chalcopyrite CuInSe₂ in I4̄2d, No. 122, +2.25% shear deformation between [100] and [001]; r²SCAN; mean nearest-neighbour distance 2.470 angstrom; shortest center-to-vertex distance in the Cu coordination polyhedron 2.420 angstrom; longest Cu–X distance (X = first-shell neighbor) 2.427 angstrom
InAlO₃ in P6₃/mmc, No. 194, +1% (0001) biaxial strain; HSE06@PBE; calculated band-gap energy 3.88 eV
BP in R3̄m, No. 166; PET-OMat-S+D3(BJ) (machine-learned potential); elastic constant C44 139.6 GPa; Poisson's ratio from the Hill-averaged bulk and shear moduli 0.137; Vickers hardness (empirical model) 23.49 GPa; polycrystalline longitudinal sound velocity 11.05 km/s; vt (polycrystal) 7.168 km/s; Debye characteristic temperature from elastic data 1038 K [measured: BP (F-43m): Poisson's ratio = 0.19, Vickers hardness = 33 GPa (indentation), Debye temperature = 985 K]
anatase TiO₂, uniaxial strain ε = -2.25% along [001]; Buckingham (force field); average volume per atom 11.2 Å3/atom [measured: unstrained TiO2 (I41/amd): volume = 11.36 Å³/atom (diffraction)]
AgIrCo2 in P4/mmm; GGA-PBEsol; lowest optical-branch frequency at the BZ center (negative for an imaginary mode) 105.8 cm-1
ZnTe in P6₃mc, No. 186; GGA-PBEsol; lowest optical-branch frequency at the BZ center (negative for an imaginary mode) 38.70 cm-1
MnFeTi4O8 in F-43m, +2% biaxial strain in the (001) plane, other dimensions held; GGA-PBE (remark: doubtful); calculated band-gap energy 0.00 eV
ZrSi₃O₈ in C2, No. 5; GGA-PBEsol (remark: doubtful); directional harmonic mean hole mass ⟨1/mh*⟩⁻¹ 3.704 m₀
Ga3Al2N5 in I-4m2; GGA-PBE; lowest optical-branch frequency at the BZ center (negative for an imaginary mode) 134.9 cm-1; average electronic part of the relative permittivity 5.403; zero-frequency electronic refractive index (directional average) 2.324; birefringence (ne − no) -0.010
WFe in Cmmm; GGA-PBEsol; average DOS within approximately ±0.4 eV of the Fermi level 0.840 states/eV per atom; maximum local spin moment 1.881 Bohr magnetons
ScInO₃ in R3c, No. 161; MACE-MPA-0 (machine-learned potential); B0 162 GPa
LaBiAl2O6 in I-42m; r²SCAN; electron effective mass 0.31 m₀
In₄Cl₃Br in P4/mmm, No. 123, 4.5 GPa; LDA (VWN); calculated band-gap energy 0.31 eV
KLiNb₂O₆ in C2, No. 5, +2.4% (001) biaxial strain; GGA-PBEsol; average volume per atom 14.4 Å3/atom
Mo3WS8 in Imm2; GFN1-xTB (tight binding) (remark: doubtful: it relaxed to a cell whose proportions differ from the given one's by over 8%); calculated band-gap energy 1.03 eV
AlCl3 in R-3c; LDA; VRH shear modulus G 39.46 GPa; Young's modulus E in the Hill approximation 95.10 GPa; elastic constant C11 95.21 GPa; elastic constant C12 19.48 GPa; elastic constant C13 35.12 GPa
AuInTeSe in R3m, on the lattice of AuBiTeSe; GGA-PBEsol; average DOS within approximately ±0.2 eV of the Fermi level 0.620 states/eV per atom; average Fermi velocity 6.304 10⁵ m/s
Rb₄PCl in P6̄m2, No. 187; GGA-PBE; average DOS within approximately ±0.2 eV of the Fermi level 0.079 states/eV per atom
HgCdSnSe₂S₂ in C2, No. 5; PET-OMAD-S (machine-learned potential); VRH shear modulus G 13.33 GPa; Young's modulus E in the Hill approximation 34.16 GPa
BaSi in Cmcm; SevenNet-l3i5 (machine-learned potential); average volume per atom 32.0 Å3/atom [measured: volume = 30.97 Å³/atom (diffraction)]
beta-NiMn, uniaxial strain ε = -4.5% along [111]; GGA-PBEsol; net spin moment 2.13 μB/atom
GaAlAsSb in Pmm2, No. 25, -3% (001) biaxial strain; GGA-PBE; lattice parameter a 4.103 angstrom; cell parameter along the b axis 4.110 angstrom; lattice parameter c 6.138 angstrom; ρ 4.706 g/cm³; mean nearest-neighbour distance 2.529 angstrom; shortest center-to-vertex distance in the Al coordination polyhedron 2.492 angstrom
NaLiAl₂S₄ in C222₁, No. 20; GGA-PBEsol; lowest optical-branch frequency at the BZ center (negative for an imaginary mode) 37.01 cm-1
La₂MnAlO₆ in P4/mmm, No. 123; r²SCAN; maximum local spin moment 3.295 Bohr magnetons
Ga₂AlAs₃ in P3m1, No. 156; GFN1-xTB (tight binding); average volume per atom 23.2 Å3/atom
NbZrO4 in P-4m2, -0.5% biaxial strain in the (110) plane; GGA-PBE; average volume per atom 11.1 Å3/atom
Al₂SbCl in P6̄m2, No. 187; GGA-PBE; average DOS within approximately ±0.2 eV of the Fermi level 0.261 states/eV per atom
Ta₂NbRu₃ in P4/mmm, No. 123; GGA-PBEsol; lowest optical-branch frequency at the BZ center (negative for an imaginary mode) 67.65 cm-1
AlN; GGA-PBEsol; B0 202 GPa [measured: bulk modulus = 210 GPa (wurtzite, 300 K)]
Sc₂BiAlO₆ in R3, No. 146; revTPSS; calculated lowest direct bandgap 2.594 eV
MgCo₆Ge₂Si₄ in P6/mmm, No. 191; GGA-PBE; net spin moment 0.00 μB/atom
LiAgNb₂O₆ in R3, No. 146; GLLB-SC (remark: doubtful); directional harmonic mean hole mass ⟨1/mh*⟩⁻¹ 2.807 m₀